Simulation summary

Mn3Co4Ru2Bi3 (space group Imm2) by HSE12s => density of states within about 0.4 eV of the Fermi level 0.336 states/eV per atom, spin polarisation near the Fermi level 25.46 %, largest spin moment on one atom 4.427 μB
RbLiHgSe2 (space group I-4m2) by DFT-PBEsol => lowest optical phonon at the zone centre (negative if imaginary) 49.74 cm⁻¹
NbAgNi4 (space group F-43m) by HSEsol => density of states within about 0.2 eV of the Fermi level 0.420 states/eV per atom, shear modulus (Hill average) 92.02 GPa, Young's modulus (Hill average) 243.6 GPa, elastic constant C11 336.5 GPa, elastic constant C12 177.2 GPa, elastic constant C44 101.3 GPa
WPt2 (space group Immm), +3% biaxial strain in the (001) plane by DFT-r2SCAN => lattice constant a 2.854 Å, lattice constant b 4.076 Å, lattice constant c 8.144 Å, density 20.12 g/cm³, mean distance to the nearest neighbour 2.700 Å, shortest distance from Pt to its first shell of neighbours 2.686 Å
ZnAu2GeS2Se2 (space group C2) by r2SCAN+D3(BJ) => calculated smallest direct gap 0.871 eV
BaCu2S2 (space group I41/amd), (001)-plane biaxial strain: -3% by DFT-PBEsol (remark: without LO-TO splitting) => top optical phonon 402 cm⁻¹
platinum (space group Fm-3m), uniaxial strain ∥ [111]: +1% by r2SCAN+rVV10 => density of states within about 0.2 eV of the Fermi level 1.742 states/eV per atom, mean Fermi velocity 4.317 10⁵ m/s, Drude plasma energy (mean over directions) 8.991 eV, Drude plasma energy (in the basal plane) 9.124 eV, Drude plasma energy (along c) 8.718 eV, resistivity times mean free path, ρλ (mean over directions) 3.554 10⁻¹⁶ Ω m² [measured: unstrained Pt (Fm-3m): plasma energy 5.1 eV, plasma energy 6.6 eV (300 K, infrared Drude fit), plasma energy 5.15 eV (Drude fit by eye to infrared optical constants)]
Mo2Rh (space group I4/mmm) by DFT-r2SCAN => resistivity from phonons at 300 K (in the basal plane) 8.532 μΩ cm, resistivity from phonons at 300 K (along c) 11.71 μΩ cm, electron-phonon coupling constant λ 0.351, electrons' mean free path at 300 K 11.09 nm
Mg2ZrPt4Ge (space group P4/mmm) by DFT-HSE06 => lowest optical phonon at the zone centre (negative if imaginary) 24.54 cm⁻¹
NaPbIrH6 (space group P3m1) by DFT-PBEsol => elastic constant C44 0.48 GPa
CaSrF2 (space group R-3m) by DFT-PBEsol (remark: without LO-TO splitting) => top optical phonon 291 cm⁻¹
Hf2S (space group P63/mmc), -1.2% biaxial strain in the (10-10) plane by rSCAN (remark: doubtful) => density of states within about 0.2 eV of the Fermi level 0.387 states/eV per atom